Simulation summary

HSE06 hybrid DFT predicts that AuSrSb (space group P$\bar{6}$m2) has a density of states within about 0.2 eV of the Fermi energy of 0.176 states/eV per atom, a mean magnitude of the group velocity on the Fermi surface of 4.392 10⁵ m/s, a Voigt–Reuss–Hill shear modulus of 26.96 GPa, an aggregate Young's modulus Y (VRH) of 69.06 GPa, an elastic stiffness coefficient c$_{11}$ of 122.4 GPa and an elastic stiffness coefficient c$_{12}$ of 56.63 GPa.
MACE-MPA-0+D3(BJ) (machine-learned potential) gives YHOSe (space group P2$_{1}$/m) (remark: without LO-TO splitting) a highest optical phonon frequency at Γ of 3351 cm-1.
DFT (PBEsol) predicts that Sc$_{2}$SeS$_{2}$ (space group Pm) (remark: doubtful) has an average ε$_{∞}$ of 8.367 and an orientationally averaged refractive index in the long-wavelength limit of 2.893.
MACE-MPA-0 (machine-learned potential) gives K2Li4BiSb (space group Pmm2) (remark: without LO-TO splitting) a highest optical phonon frequency at Γ of 375 cm-1.
r2SCAN+SOC predicts that AlTaHf$_{2}$C$_{4}$ (space group Pmmm) has a formation enthalpy of -0.65 eV/atom.
rSCAN gives TaNaAs$_{2}$ (space group I$\bar{4}$2d) a conduction-band effective mass of 0.79 mₑ.
r2SCAN+SOC predicts that SnAlZn$_{2}$Ba (space group I4mm) has a formation enthalpy of -0.37 eV/atom.
DFT (PBEsol) gives Mn4Co4BiSb3 (space group P-43m) (on the lattice of Mn4Rh4BiSb3) a lowest zone-center optical phonon frequency (negative if imaginary) of 75.55 cm-1.
HSE06+D3(BJ) predicts that NiSe$_{2}$ (space group P$\bar{3}$m1) has a V/N of 16.8 Å3/atom. In experiments on NiSe2 (Pa-3), the volume is 17.65 Å³/atom (diffraction).
Stillinger-Weber (force field) gives ZnS (space group R3m) ((0001)-plane biaxial strain: +1.5%) a lowest zone-center optical phonon frequency (negative if imaginary) of 58.57 cm-1.
HSE06 hybrid DFT gives Sn3C2Si3 (space group P3m1) a V/N of 18.2 Å3/atom.
HSE06 hybrid DFT gives Ag$_{2}$GeTe$_{2}$S (space group Cmc2$_{1}$) (under 2 GPa) a computed band gap of 0.78 eV.
HISS gives HgCd$_{2}$S$_{2}$Te (space group Imm2) a lowest zone-center optical phonon frequency (negative if imaginary) of 36.11 cm-1.
HSE06 hybrid DFT gives ZnCuMg$_{4}$ (space group I422) (remark: without LO-TO splitting) a highest optical phonon frequency at Γ of 257 cm-1.
rVV10 gives SbBr3 (space group P-1) (at 1 GPa) a lowest zone-center optical phonon frequency (negative if imaginary) of 25.87 cm-1.
mTASK gives PtLi$_{2}$H$_{6}$ (space group Fm$\bar{3}$m) ((001)-plane biaxial strain: +3.6%) a computed minimum vertical band gap of 6.476 eV.
DFT (PBEsol) predicts that MgSiPSb (space group I2$_{1}$2$_{1}$2$_{1}$) has a bulk modulus B of 56 GPa.
r2SCAN meta-GGA predicts that ordered In$_{0.5}$Al$_{0.5}$Sb (space group P3m1) ((11$\bar{2}$0)-plane biaxial strain: +1.5%) has a lattice parameter along the a axis of 4.527 Å, a lattice parameter c of 7.513 Å, a ρ of 4.857 g/cc, a mean nearest-neighbor separation of 2.739 Å, a shortest center-to-vertex distance in the Sb coordination polyhedron of 2.708 Å and a first-shell Sb bond distance (max.) of 2.871 Å.
DFT (PBEsol) gives ordered Cs$_{0.5}$Rb$_{0.5}$HCl$_{2}$ (space group I422) an elastic stiffness coefficient c$_{33}$ of 19.03 GPa, an elastic stiffness coefficient c$_{44}$ of 5.41 GPa, a Hill-averaged Poisson ratio of 0.306, a longitudinal wave speed c$_{L}$ in a polycrystal of 2.784 km/s, an isotropic aggregate V$_{S}$ of 1.471 km/s and a θ$_{D}$ from the mean sound velocity of 162.0 K.
r2SCAN meta-GGA gives SrTa2O6 (space group P-31m) a Voigt–Reuss–Hill shear modulus of 47.32 GPa, an aggregate Young's modulus Y (VRH) of 123.5 GPa, an elastic stiffness coefficient c$_{11}$ of 252.8 GPa, an elastic stiffness coefficient c$_{12}$ of 131.0 GPa and an elastic stiffness coefficient c$_{13}$ of 55.99 GPa.
PET-OMat-S+D3(BJ) (machine-learned potential) gives Zn$_{3}$S$_{2}$Te (space group P3m1) a Voigt–Reuss–Hill shear modulus of 27.23 GPa, an aggregate Young's modulus Y (VRH) of 71.29 GPa, an elastic stiffness coefficient c$_{11}$ of 104.7 GPa, an elastic stiffness coefficient c$_{12}$ of 39.46 GPa, an elastic stiffness coefficient c$_{13}$ of 37.67 GPa and an elastic stiffness coefficient c$_{33}$ of 121.8 GPa.
vdW-DF2 predicts that PdScP (space group P$\bar{6}$2m) has a density of states within about 0.2 eV of the Fermi energy of 0.178 states/eV per atom.
r2SCAN meta-GGA predicts that Ni$_{2}$LaGe$_{2}$ (space group I4/mmm) has a lowest zone-center optical phonon frequency (negative if imaginary) of 22.54 cm-1.
DFT (PBEsol) predicts that WTiHfSi$_{6}$ (space group P2) has a lowest zone-center optical phonon frequency (negative if imaginary) of 101.8 cm-1, an electron-phonon coupling constant λ of 0.222 and a mean free path l$_{e}$ of conduction electrons at 300 K of 15.33 nm.